DFT results

| crystal | symmetry | case | theory | remark | work function [eV] | lab value |
|---|---|---|---|---|---|---|
| SrCu₂Sb₂ | P4/nmm | (110) face, 6.8 Å film | PBEsol | - | 4.1 | - |
| rutile VO2 | P42/mnm | (001) surface, 5.6 Å film | PBE | - | 4.9 | VO2 (P21/c): work function = 4.81 eV |
| TaWN₂ | P3m1 | (112̄0) face, 6.1 Å film | PBE | - | 3.6 | - |
| PtNiSi₂ | Pmn2₁ | (100) face, 3.5 Å film | PBEsol | - | 4.7 | - |
| RuPt4 | I4/mmm | (110) surface, 7.8 Å film | PBE | - | 5.5 | - |
| Pt2Mo-type MoNi2 | Immm | (001) surface, 11.4 Å film | PBE | - | 5.1 | - |
| Pd₄Se | P4̄2₁c | (001) face, 11.3 Å film | r2SCAN | - | 4.7 | - |
| TaWO₄ | Cmmm | (010) face, 14.1 Å film | LDA | - | 5.3 | - |
| TiAl₂ | - | (001) thin film, about 12 Å thick, with Pt for the outermost Al | PBEsol | - | 4.0 | - |
| C40 VSi₂ | - | (0001) face, 4.2 Å film | PBEsol | - | 4.2 | VSi2 (P6422): work function = 4.63 eV (photoemission in ultrahigh vacuum) |
| FeCoPd | I4mm | (100) face, 5.6 Å film | AM05 | - | 4.3 | - |
| ZnPtAs₂ | R3m | (112̄0) face, 8.2 Å film | PBE | - | 4.8 | - |
| Td-WTe₂ | - | two-dimensional structure, 1 layer | rVV10 | - | 4.5 | WTe2 (Pmn21): work function = 4.9 eV ((001) face, laser ARPES) |
| MAX-phase Ta₂GaC | - | (101̄0) face, 13.4 Å film | PBEsol | - | 4.3 | - |
| Ti2NbCN2 | Immm | (001) surface, 18.3 Å film | PBEsol | - | 3.3 | - |
| NiZnAl₂ | P2₁/m | (100) face, 18.6 Å film | BLYP | - | 3.4 | - |
| Au | - | (001) thin film, about 10 Å thick, with Pt for the outermost Au | LDA | - | 6.2 | - |
| Nb2AsP | Imm2 | (010) surface, 6.9 Å film | r2SCAN | - | 4.7 | - |
| Ni2GeSi | P21/m | (010) surface, 3.4 Å film | PBE | - | 4.5 | - |
| AuAg | R-3m | (11-20) surface, 7.3 Å film | PBE | - | 4.6 | - |
| HfSTe | - | Bi_Te center in a sheet, 1 in 12 | PBEsol | doubtful | 4.8 | - |
| CaF2-type PtAl₂ | - | (111) face, 10.2 Å film | PBEsol | - | 4.3 | - |
| AuCuSn2 | P-6m2 | (11-20) surface, 8.6 Å film | PBE | - | 4.4 | - |
| Y4AgHg2In | R-3m | (11-20) surface, 7.8 Å film | r2SCAN | - | 3.7 | - |
| rock-salt ScP | Fm-3m | (110) surface, 11.3 Å film | PBEsol | - | 4.2 | - |
| CuAuSn | - | (001) thin film, about 13 Å thick | PW91 | - | 4.6 | - |
| TiVTe4 | - | Bi substituting for Te (next to 1 Ti and 2 V) in a sheet, 1 in 24 | PBEsol | - | 4.7 | - |
| α-ZrSi | Pnma | (010) surface, 5.7 Å film | LDA | - | 4.0 | - |
| Co3Se4 | - | (001) film, about 11 Å thick, with Te for the outermost Se | HSEsol | doubtful: this k-mesh is coarse for a metal | 4.8 | - |
| Li4BaP2 | I41/amd | (110) surface, 4.9 Å film | PBEsol | - | 3.3 | - |
| PdSe₂ | Pa3̄ | (100) face, 12.4 Å film | PW91 | - | 5.0 | PdSe2 (puckered pentagonal layered, Pbca): work function = 4.88 eV (film, 20 layers, Kelvin probe force microscopy) |
| CrB | Cmcm | (001) surface, 7.2 Å film | PBEsol | doubtful | 4.7 | CrB (Cmcm): work function = 3.03 eV (298 K) |